DFT results

crystal & symmetry & case & functional & cell volume per atom [Å^3/atom] & observed \\
\hline
triclinic BrClI₂K₂ & P1 & - & HISS & 40 & - \\
tetragonal Au₂InNi & I4̄m2 & - & WC & 16 & - \\
orthorhombic AlAsGa₆Sb₆ & Imm2 & -0.5% [100] uniaxial strain & HISS+SOC & 27 & - \\
monoclinic MgO₆V₂ & C2/m & - & GGA-PBEsol & 13 & volume 11.28 Å³/atom (diffraction) \\
tetragonal As₂CaIrRu & I4̄m2 & - & LDA & 18 & - \\
Mg2AgSb & Fm-3m & - & LDA & 20 & - \\
Li2Ga2Se3Te & C2 & - & r²SCAN & 25 & - \\
cubic HfInLiPd & F4̄3m & - & GGA-PBEsol & 17 & - \\
orthorhombic AsIn₂N & Pmc2₁ & - & GGA-PBEsol & 21 & - \\
La3AuGa2 & P4/mmm & - & r²SCAN & 27 & - \\
cubic Al₄ScY & F4̄3m & - & HISS & 19 & - \\
triclinic AsFSSe₄ & P1 & - & r2SCAN+D3(BJ) & 25 & - \\
trigonal Cd₂S₃TeZn₂ & P3m1 & - & PBEsol+U & 24 & - \\
trigonal OTi₆ & P3̄1m & -2% equibiaxial strain in (112̄0) & r²SCAN & 15 & unstrained OTi6 (P-31m): volume 15.43 Å³/atom (diffraction) \\
tetragonal B₂Ru₂Tb & I4/mmm & -0.5% [110] uniaxial strain & r²SCAN & 15 & - \\
fluorite-type PtSn₂ & Fm3̄m & - & optB86b-vdW & 23 & volume 22.25 Å³/atom (diffraction) \\
NaAg3Cl3Br & P4/mmm & - & AM05 & 22 & - \\
alpha-cristobalite GeO₂ & - & - & r2SCAN-L & 14 & GeO2 (P42/mnm): volume 9.22 Å³/atom (diffraction) \\
cubic AuILi₂ & Fm3̄m & - & SevenNet-l3i5 (machine-learned potential) & 22 & - \\
tetragonal Mg₂OS & I4̄2d & - & r²SCAN & 16 & - \\
Zr4Hf3TiGe4 & I-42m & - & r2SCAN+SOC & 19 & - \\
AlN & Fm-3m & -2% biaxial strain in the (110) plane & PBEsol+D3 & 8 & unstrained AlN (P63mc): volume 10.43 Å³/atom (diffraction) \\
orthorhombic ordered Ga₀.₂In₀.₈N & Imm2 & - & r²SCAN & 15 & - \\
hexagonal AlPt₅ & P6̄2m & - & optB86b-vdW & 15 & - \\